Calculated properties

formula; space group; system; theory; remark; computed VBM–CBM gap [eV]; observed
LaThRu6B4; #191; biaxial ε∥ = -2%, (10-10) plane; LDA; -; 0.00; -
Cs2SnBrI5; I4mm; -; PBE+D3; -; 0.00; Cs2SnBrI5 (alloy, Fm-3m): optical gap 1.38 eV (film, UV-vis-NIR absorption edge)
HfSe2; #14; biaxial ε∥ = +1%, (100) plane; PBE; -; 0.52; unstrained HfSe2 (CdI2-type layered hexagonal, P-3m1): band gap 1.22 eV (single crystal, 300 K, optical absorption)
ordered Ba0.5Sr0.5HfO3; #123; P4/mmm-ordered, unlike-pair fraction 67%; PBEsol; -; 3.58; -
Cd2ZnSeTe2; Imm2; +3% biaxial strain in the (100) plane; PBEsol; -; 0.17; -
Au2TaNbS6; Pmc21; -; rev-vdW-DF2; doubtful: the gap is so narrow that the bands may be crossed or inverted; 0.07; -
ordered WSe0.25S1.75; #8; biaxial ε∥ = -3.6%, (100) plane; PBE+D3(BJ); -; 0.94; -
NaCl-type AgCl; -; biaxial ε∥ = +2.4%, (111) plane; GW (G0W0 from PBE); -; 2.23; unstrained AgCl (rock-salt, Fm-3m): band gap 3.2 eV (300 K, indirect)